r2SCAN gives Pb2GaO3Br (P4/nmm) (P = 9 GPa) a cell parameter a of 3.853 Å, a lattice constant c of 14.55 Å, a mass per unit volume of 9.408 g/cm3, a mean nearest-neighbor separation of 2.228 Å and an average Pb-site bond length (first coordination sphere) of 2.656 Å.

r2SCAN predicts that W3GaC2 (P63/mmc) (at 4 GPa) has a cell parameter a of 3.051 Å, a lattice constant c of 18.18 Å, a mass per unit volume of 14.62 g/cm3, a mean nearest-neighbor separation of 2.223 Å, a smallest first-neighbour distance of carbon of 2.102 Å and a distance from C to its farthest first-shell neighbor of 2.182 Å.

r2SCAN+rVV10 predicts that La3Se4 (R-3m) has a cell parameter a of 4.385 Å, a lattice constant c of 39.67 Å, a mass per unit volume of 5.524 g/cm3 and a mean nearest-neighbor separation of 2.962 Å.

PBEsol gives Co5Ni3Cu2 (Amm2) a cell parameter a of 4.010 Å, a b of 2.460 Å, a lattice constant c of 21.45 Å, a mass per unit volume of 9.382 g/cm3 and a mean nearest-neighbor separation of 2.451 Å.

r2SCAN gives delta-titanium dihydride a cell parameter a of 4.409 Å, a mass per unit volume of 3.865 g/cm3, a mean nearest-neighbor separation of 1.909 Å, a smallest first-neighbour distance of titanium of 1.909 Å and a distance from Ti to its farthest first-shell neighbor of 1.909 Å. In experiments on TiH2 (Fm-3m), a = 4.458 Å (fcc, X-ray diffraction) and the density is 3.75 g/cm³ (fcc).

HSE06+D3 predicts that Hf2Sn3S2Se8 (P3m1) has a cell parameter a of 3.754 Å, a lattice constant c of 31.50 Å, a mass per unit volume of 6.087 g/cm3, a mean nearest-neighbor separation of 2.649 Å, a smallest first-neighbour distance of tin of 2.591 Å and a distance from Sn to its farthest first-shell neighbor of 2.684 Å.

HSE06+D3 predicts that Zr2TiSn2Se10 (P3m1) (-0.8% uniaxial deformation along [1-100]) has a cell parameter a of 3.729 Å, a lattice constant c of 31.53 Å, a mass per unit volume of 5.472 g/cm3, a mean nearest-neighbor separation of 2.653 Å, a smallest first-neighbour distance of titanium of 2.580 Å and a distance from Ti to its farthest first-shell neighbor of 2.593 Å.

PBEsol gives La3CoInS7 (P63) (spins ferromagnetic) a cell parameter a of 9.922 Å, a lattice constant c of 6.253 Å, a mass per unit volume of 5.077 g/cm3 and a mean nearest-neighbor separation of 2.512 Å. When La3CoInS7 (P63) is measured, a = 10.131, c = 6.276 Å (173 K, diffraction).

PBEsol gives Co4Al3Ge (P4/mmm) (P = 10 GPa) a cell parameter a of 2.793 Å, a lattice constant c of 11.14 Å, a mass per unit volume of 7.439 g/cm3, a mean nearest-neighbor separation of 2.401 Å and an average Ge-site bond length (8 nearest neighbors) of 2.392 Å.

r2SCAN gives Mo3RuIrPt (Amm2) (+2.4% uniaxial deformation along [001]) a cell parameter a of 8.910 Å, a b of 2.733 Å, a lattice constant c of 14.80 Å, a mass per unit volume of 14.31 g/cm3, a mean nearest-neighbor separation of 2.725 Å and a smallest first-neighbour distance of platinum of 2.733 Å.

HSE06 predicts that Rb4CuAu3O8 (Cm) has a cell parameter a of 9.647 Å, a b of 11.74 Å, a lattice constant c of 6.564 Å, a mass per unit volume of 5.399 g/cm3, a mean nearest-neighbor separation of 2.145 Å and a lattice angle β of the conventional cell of 111.6 °.

r2SCAN gives RuInO4 (P2_1/c) a cell parameter a of 5.685 Å, a b of 4.757 Å, a lattice constant c of 5.602 Å, a mass per unit volume of 6.552 g/cm3, a mean nearest-neighbor separation of 1.964 Å and a lattice angle β of the conventional cell of 110.6 °.